formula  space group  system  functional  result  experimental value
hexagonal Pt3ThLi2  P6/mmm  neutral Pt monovacancy (V(Pt))  r²SCAN  change of the net moment by a vacancy 0.00 μB  -
gamma-Ca3P2O8  -  -  r²SCAN  volume 11 Å³/atom  volume = 11.42 Å³/atom (diffraction)
tetragonal Ni2B (312) surface  I4/mcm  no spin  r²SCAN  surface energy 2.5 J/m2  -
rhombohedral GaCo3Sc2 (01-12) surface  R-3m  -  r²SCAN  surface energy 2.0 J/m2  -
orthorhombic GaTeCl  Pnnm  -  HSE06  calculated band gap 3.0 eV  -
W2N3  P63/mmc  (0001) surface  r²SCAN  surface energy 0.1 J/m2  -
Fe10Ga3Sb4  P63/m  -  r²SCAN  magnetic moment 1.5 μB/atom  -
monoclinic Mn2Gd2O7  P2_1  -  r²SCAN  bulk modulus 186 GPa  -
HfO2  P42/nmc  -  HSE06  calculated band gap 6.4 eV  HfO2 (phase not stated): band gap = 5.68 eV (approximate value)
monoclinic Ta2Ti24O53  C2  -  r²SCAN+U  calculated band gap 1.8 eV  -
triclinic Nb2GdO6  P-1  -  r²SCAN+rVV10  volume 14 Å³/atom  -
monoclinic Bi8AgBa8Cl39  P2  -  HSEsol  calculated least direct gap 0.92 eV; density 3.89 g/cm³  -
rhombohedral WBSe3  R3m  -  HSE06+D3  formation energy -0.5 eV/atom  -
orthorhombic BiLi2SbS4  Pmn2_1  -  HSE06  calculated least direct gap 2.35 eV  -
hexagonal Ta7B2C6  P6_3/mmc  -  r²SCAN  formation energy -0.7 eV/atom  -
tetragonal Al2BeSiN4  I-4  -  r²SCAN  formation energy -1.5 eV/atom  -